Simulation summary

Li3ScCl6 (space group C2/m, No. 12) by GGA-PBE => calculated smallest direct gap 3.82 eV
(NH4)2CoCl6 (space group I4/m) by r2SCAN+rVV10 => volume per atom 13.0 Å³/atom
Er3NiAl3Si2 (space group P-62m, No. 189) by r²SCAN (remark: 4f levels left out) => calculated band gap 0.00 eV
VO2F (vanadium dioxide fluoride) (space group Pm, No. 6) by r2SCAN+U => net magnetic moment μ 0.00 μB per atom
PaPtGa (space group F-43m, No. 216) by r²SCAN => formation energy from the elements -0.81 eV/atom
Cu2In2SiS6 (space group Cc, No. 9) by r2SCANh => net magnetic moment μ 0.00 μB per atom
RhAuCd2 (space group Fm-3m) by r²SCAN => net magnetic moment μ 0.00 μB per atom
CdV2O6 (cadmium metavanadate) (space group Pm, No. 6) by r2SCAN+rVV10 => shear modulus 17 GPa, modulus of elasticity 46 GPa
RbSiF5 (space group I4/mmm, No. 139) by r2SCAN+rVV10 => formation energy from the elements -3.39 eV/atom
TiIrO4 (space group Cmmm, No. 65) by r²SCAN => volume per atom 10.6 Å³/atom
VIrPt2 (space group P4/mmm, No. 123), nonmagnetic calculation by r²SCAN => volume per atom 14.3 Å³/atom
Cs2AgCuF6 (space group I4/mmm) by r²SCAN => formation energy from the elements -2.24 eV/atom
MnPtCl6 (space group Fm-3m, No. 225) by r²SCAN => volume per atom 27.6 Å³/atom
KFe2S2 (space group I4/mmm, No. 139) by DFT-LDA => net magnetic moment μ 0.00 μB per atom
KGdPd4 (space group F-43m, No. 216) by r²SCAN => net magnetic moment μ 1.19 μB per atom
TlCu2VO4 (space group P42/m, No. 84) by r²SCAN => calculated density 4.59 g cm⁻³, signed distance to the hull of all other phases (positive above) 92 meV per atom, cohesive energy of the solid 4.65 eV/atom
SnTaS2 (space group P63/mmc, No. 194) by GGA-PBE => calculated density 7.07 g cm⁻³, signed distance to the hull of all other phases (positive above) -2 meV per atom, cohesive energy of the solid 5.22 eV/atom, density of states at the Fermi level 0.27 per eV per atom [lab value: density = 7.31 g/cm³ (density from cell, neutron powder diffraction)]
(ClOF3)2(Cl2) (space group P-1, No. 2) by r2SCAN+rVV10 => volume per atom 16.7 Å³/atom
KPd3Br7 (space group R3, No. 146) by r2SCAN+rVV10 => calculated band gap 1.07 eV
RaLaCoMnO6 (space group P-1) by r2SCAN+U => calculated band gap 1.33 eV
CaTaO2N (calcium tantalum oxynitride) (space group P1, No. 1) by HSE => calculated band gap 4.69 eV [lab value: CaTaO2N (orthorhombic perovskite, Pnma): band gap = 2.4 eV (powder, diffuse reflectance)]
VCoRh (space group I4mm, No. 107) by r²SCAN => calculated density 9.24 g cm⁻³, cohesive energy of the solid 5.15 eV/atom, density of states at the Fermi level 0.746 per eV per atom
CsCaCo4As4 (space group P4/mmm) by r²SCAN => net magnetic moment μ 0.00 μB per atom
SnS (space group P4/nmm) by GGA-PBE => calculated density 4.57 g cm⁻³, signed distance to the hull of all other phases (positive above) 123 meV per atom, cohesive energy of the solid 3.45 eV/atom [lab value: SnS (Pnma): cohesive energy = 682 kJ/mol, or 3.53 eV per atom (heats of formation); SnS (herzenbergite, Pnma): density = 5.22 g/cm³]
Sr4Fe3HfO12 (space group R-3, No. 148), double counting: following, kelvin: 600 by PBEsol+DMFT at 600 K, paramagnetic => paramagnetic bandgap E_g calculated with DMFT 0.3 eV, largest long-lived local moment along one axis in paramagnetic DMFT 3.8 Bohr magnetons, largest unscreened (instantaneous) local moment along one axis within DMFT 3.93 Bohr magnetons
TaOCl3 (space group P42/mnm, No. 136) by r2SCAN+rVV10 => calculated density 4.46 g cm⁻³, signed distance to the hull of all other phases (positive above) -16 meV per atom, cohesive energy of the solid 5.11 eV/atom
LuNi3Si2 (space group P6/mmm, No. 191) by r²SCAN => net magnetic moment μ 0.00 μB per atom
KTaF6 (potassium hexafluorotantalate(V)) (space group R-3, No. 148) by PBE0 => calculated band gap 9.35 eV
CoBeB (space group Cmcm, No. 63) by GGA-PBE => net magnetic moment μ 0.08 μB per atom
KCuMnS2 (space group I-4m2), element: Mn by r2SCAN+U+V => mean r2SCAN linear-response U 5.03 eV, average metal–ligand intersite Hubbard V from linear response (r2SCAN) 0.22 eV
AgZnAsS4 (space group I-4, No. 82) by r²SCAN => calculated band gap 1.89 eV
Zr2Fe3Si (space group P63/mmc, No. 194) by GGA-PBE => formation energy from the elements -0.55 eV/atom